Simulation summary

According to r2SCAN+rVV10, CaS12Sb4Y3 [Pm] has a volume of 22.7 Å³ per atom.

According to r2SCAN+rVV10, In4Se5S [Imm2] has a magnetic moment of 0.00 μB per atom.

According to r²SCAN, AlHfN4Ta [P4122] has a formation energy of -1.45 eV per atom.

At the r2SCAN+rVV10 level, S6Ta3Ti [P63/mcm] shows a bulk modulus of 109 GPa.

At the r²SCAN level, CaLi2O4Ti [I-42m] shows a formation energy of -2.93 eV per atom.

According to r2SCAN+rVV10, GeSeTe [Pna21] has a magnetic moment of 0.00 μB per atom.

At the r2SCAN+rVV10 level, Sm6MoO12 [R-3] shows an electron effective mass of 8.45 electron masses.

At the derived from a search for surface states (r2SCAN+rVV10) level, Be2MgTe5Zn2 [C2] (remark: may differ on a face or cut of like energy) shows a share of the crystal's semilocal gap that the face keeps of 92 %.

According to r²SCAN, the (102) surface of TiV2Tc2 [I4/mmm] has a work function of 4.10 eV.

According to r2SCAN+D4, antimony selenobromide [Pnma] has a density of 5.29 g/cm³ and an energy above competing phases of -34 meV/atom. Experimentally, SbSeBr (Pnma) has a density of 5.57 g/cm³ (298 K, X-ray).

According to r²SCAN, Al2MgPt2(001) surface [I4/mmm] (slab: large) has an adsorption energy of CO by r2SCAN of -1.40 eV.

At the r²SCAN level, Li2S2Se2SnZn(101) surface [P21] shows a surface energy of 0.32 J/m².

According to r2SCAN+rVV10, lithium indium oxide [Pnma] has a bulk modulus of 132 GPa.

At the r²SCAN level, KP4Pa2Sc(0001) surface [R-3m] (alternate slab termination) shows a surface energy of 0.81 J/m².

According to r²SCAN, MgZnO2 [Cm] has a volume of 11.8 Å³ per atom.

At the r²SCAN level, CoGa5Ti [P4/mbm] shows a largest atomic moment of 1.59 μB, a magnetisation of 0.00 T, a size of the spin polarisation at Fermi level of 0.00 % and a lead of parallel spins over the best other order of -20 meV per magnetic atom.

According to r²SCAN, strontium germanate [Pm-3m] has an electronic permittivity by r2SCAN of 4.28.

At the HSE06 level, BaSr4Te5 [C2/m] shows a magnetic moment of 0.00 μB per atom.

According to r2SCAN+rVV10, H2SSi(011) surface [Amm2] has a surface energy of 0.17 J/m².

At the r²SCAN level, lanthanum copper oxysulfide [P4/nmm] shows a volume of 16.9 Å³ per atom. Experimentally, it has a volume of 17.00 Å³/atom (diffraction).

According to r2SCAN+rVV10, CdIn2S8Zr2(121) surface [Imm2] has a surface energy of 0.56 J/m².

According to r²SCAN, LiNa7 [P4/nmm] has a calculated band gap of 0.00 eV.

At the r²SCAN level, the (11-1) surface of AgCuSe [C2/m] shows a surface energy of 0.21 J/m².

According to r2SCAN+rVV10, HfSe6SrY2 [C2/m] has a volume of 28.2 Å³ per atom.

At the r2SCAN+rVV10 level, SnSi7 [I-42m] shows a shear modulus of 60 GPa and a Young's modulus of 147 GPa.

According to r²SCAN, IrPb [P63/mmc] has a density of 15.76 g/cm³, an energy above competing phases of 202 meV/atom, a cohesive energy of 4.75 eV/atom and a states at Fermi level of 0.43 per eV per atom.

According to r²SCAN, AlCu3Te3(100) surface [Pnma] has an ionization energy of 4.20 eV.

According to HSE06, CuInMg2Te4 [I-4] has a calculated least direct gap of 1.88 eV and a calculated band gap with spin-orbit coupling of 1.64 eV.

According to the study of adsorption in BEEF-vdW (on RPBE's structures), C3Hf2Hg2Zr2(0001) surface [R-3m] has a spread of the adsorption energy of O over BEEF-vdW's ensemble of 0.21 eV.

According to r²SCAN, Nb3O26SbTi8 [P2/m] has a formation energy of -3.00 eV per atom.

According to r2SCAN+rVV10, Mg9Zn2O10(OH)F [P21/m] has an electrons' distance to the next band at their edge of 1.45 eV, a holes' least distance to the next band, among the states near their edge of 0.14 eV, a hole mass in the lightest direction of 4.92 mₑ, a hole mass in the heaviest direction of 45.9 mₑ, a distance from the holes' edge to the other spin's of 0.00 eV and a holes' distance to the next band at their edge of 0.23 eV.

At the r²SCAN level, CMn2 [P-31m] shows a largest atomic moment of 2.54 μB, a magnetisation of 1.97 T, a size of the spin polarisation at Fermi level of 39 % and a lead of parallel spins over the best other order of 45 meV per magnetic atom.